Calculated properties

CuMnO<sub>2</sub> (P-1, No. 2)
functional: TASK
largest atomic spin magnetic moment: 3.852 μB
experiment: ordered moment 3.03 μB (triclinic low-temperature crednerite (C-1 setting), for Mn, 4 K, neutron powder diffraction)

RaMoF<sub>6</sub> (R-3m, No. 166)
functional: mBJ
largest atomic spin magnetic moment: 1.776 μB

Cu<sub>2</sub>Ti<sub>3</sub>O<sub>8</sub> (C2/m, No. 12)
functional: DFT-PBEsol
largest atomic spin magnetic moment: 0.561 μB

MnHgF<sub>2</sub> (C2/m, No. 12), biaxially strained by +2% in the (001) plane
functional: DFT-PBEsol
largest atomic spin magnetic moment: 4.440 μB
strain energy: 4.044 meV per atom
direction-averaged in-plane stress σ<sub>ip</sub> (positive for tension): 1.768 GPa

Mg<sub>6</sub>FeS<sub>6</sub>O<sub>2</sub> (I4/mmm, No. 139)
functional: DFT-HSE06
largest atomic spin magnetic moment: 2.254 μB

TlCoF<sub>3</sub> (P4/mmm, No. 123)
functional: DFT-HSE06
largest atomic spin magnetic moment: 2.786 μB

GdSCl (P4/nmm)
functional: DFT-PBEsol
largest atomic spin magnetic moment: 6.775 μB

W3MoCu2Co10 (P4/mmm), at 2.5 GPa
functional: DFT-PBEsol
remark: doubtful: a reported test of magnetic order or of stability may not show what is said of it
largest atomic spin magnetic moment: 0.603 μB

GdCuOSe (P4/nmm, No. 129)
functional: r²SCANh
largest atomic spin magnetic moment: 6.779 μB

MnReIr<sub>8</sub> (P4/m, No. 83), spin-parallel state
functional: DFT-PBEsol
largest atomic spin magnetic moment: 2.396 μB
density of states N(E) averaged over approximately E<sub>F</sub> ± 0.4 eV: 0.882 states/eV per atom
spin polarisation of the electronic states near the Fermi level: 0.26 %

H<sub>4</sub>CoNBr<sub>3</sub> (P6<sub>3</sub>, No. 173)
functional: r²SCAN-L
largest atomic spin magnetic moment: 2.512 μB

Mn<sub>3</sub>MoO<sub>6</sub> (R-3, No. 148)
functional: r²SCAN+rVV10
largest atomic spin magnetic moment: 4.400 μB
median of the energy distribution of optical transitions: 0.957 eV